DFT results

compound	space group	system	functional	remark	result	measured
ordered AlP0.6As0.4	I-4m2	-	PBEsol+D3(BJ)	-	hole mass (harmonic mean over directions) 0.318 m_e; shear modulus (Hill average) 42.83 GPa; Young's modulus (Hill average) 109.6 GPa; elastic constant C11 149.3 GPa; elastic constant C12 35.88 GPa	-
GeSSe	-	atomically thin sheet, cell parameters taken from SnSSe	GGA-PBE	doubtful	hole mass (harmonic mean over directions) 0.459 m_e	-
BiS2Tl	R-3m	-0.75% isotropic strain within the (0001) plane	GGA-PBE	-	lowest optical phonon at the zone centre (negative if imaginary) 36.91 cm⁻¹	-
matlockite-type BaFCl	P4/nmm	-	GGA-PBE	-	lowest optical phonon at the zone centre (negative if imaginary) 80.84 cm⁻¹	-
Pb3Se2Te	P-3m1	+1.5% biaxial strain in the (0001) plane	LDA (VWN)	-	calculated smallest direct gap 0.343 eV	-
NbO6Sr2Zr	P4/mmm	under 4 GPa	PET-OMat-S (machine-learned potential)	-	volume 13.8 Å³/atom	-
Lu2GaAlO6	Cm	-	GGA-PBE	-	mean electron effective mass 0.35 m_e	-
orthorhombic GeS	-	+2% strain along [001], no Poisson relaxation	rev-vdW-DF2	-	calculated smallest direct gap 1.288 eV	unstrained GeS (Pnma): smallest direct gap 1.59 eV (single crystal, 295 K, photoreflectance)
ordered AlP0.75As0.25	Cm	+3.6% (001) biaxial strain, out-of-plane dimension fixed	GGA-PBE	without LO-TO splitting	highest zone-center phonon frequency 389 cm-1	-
ordered Ge0.25Si0.75O2	C2/m	+1.5% isotropic strain within the (100) plane	GGA-PBE	-	lattice constant a 8.461 Å; lattice constant b 5.582 Å; lattice constant c 4.364 Å; density 4.591 g/cm³; mean distance to the nearest neighbour 1.804 Å; shortest distance from Si to its first shell of neighbours 1.786 Å	-
rutile SnO2	P42/mnm	+2.25% shear strain between [100] and [001]	HSE06@PBE	-	calculated smallest direct gap 2.376 eV	unstrained SnO2 (rutile, P42/mnm): band gap 3.5 eV
ordered NiGe0.5Si0.5	Pmc2_1	shear strain of +6.75% between the [010] and [001] directions	LAK	-	density of states within about 0.2 eV of the Fermi level 0.287 states/eV per atom	-
Cs2I6InK	Fm-3m	+1.2% isotropic strain within the (001) plane	MACE-MPA-0 (machine-learned potential)	-	volume 51.6 Å³/atom	-
C5Nb3W3	Cm	-	r²SCAN	-	lattice constant a 5.402 Å; lattice constant b 9.423 Å; lattice constant c 5.381 Å; density 11.49 g/cm³; mean distance to the nearest neighbour 2.113 Å; β of the conventional cell 110.1 °	-
Mo2S5Se3Ta2	Pm	-	DFT-LDA	doubtful: it includes the strain energy of another functional's geometry	formation energy -1.10 eV/atom	-
SSeSn	-	atomically thin sheet	GGA-PBE	without LO-TO splitting	highest zone-center phonon frequency 315 cm-1	-